Crystal; Symmetry; System; expt.; Functional; Calculated band gap [eV]
tetragonal CuTe; #129; -; -; HSE06 hybrid DFT; 0.0
monoclinic S3Ti; #11; -; band gap 0.9 eV (77 K, photocurrent spectroscopy); rev-vdW-DF2; 0.3
orthorhombic Ag2HgSnTe4; #25; -; -; HSE06 hybrid DFT; 0.0
tetragonal GaHf4Mo; #124; lattice fixed to that of Hf4FeGa; -; DFT-LDA; 0.0
triclinic Cu2GeS3TeZn; #1; under 2 GPa; -; HSE06 hybrid DFT; 1.1
rhombohedral Ni3PtS6; #146; -; -; HSE06 hybrid DFT; 0.0
orthorhombic AgHg3; #25; -; -; r2SCAN meta-GGA; 0.0
SrCaPt2Al6; Amm2; -; -; M11-L; 0.0
monoclinic BiLiO2; #11; -; -; DD-r2SCANH; 3.9
Lu2WMo; P4mm; -3% biaxial strain in the (100) plane, other dimensions held; -; optPBE-vdW; 0.0
MgHgZn4Te6; P3m1; -; -; GW (G0W0@r2SCAN); 1.5
tetragonal Pd4RhZn5; #123; +3% [001] uniaxial strain, lateral dimensions fixed; -; vdW-DF2; 0.0
tetragonal BrCl5Cs2Ge; #107; uniaxial strain ε = -1.5% along [001]; -; HSE06 hybrid DFT; 3.3
tetragonal CdCoGa2Sr; #123; -; -; DFT-LDA; 0.0
rhombohedral Bi2Ge3Te6; #160; under 2 GPa; Bi2Ge3Te6 (R-3m) at ambient pressure: band gap 0.24 eV (0 K); HSE06 hybrid DFT; 0.0
geikielite (MgO3Ti); -; uniaxial strain ε = -3% along [0001]; unstrained MgO3Ti (R-3): band gap 3.7 eV (298 K); HSE06 hybrid DFT; 5.3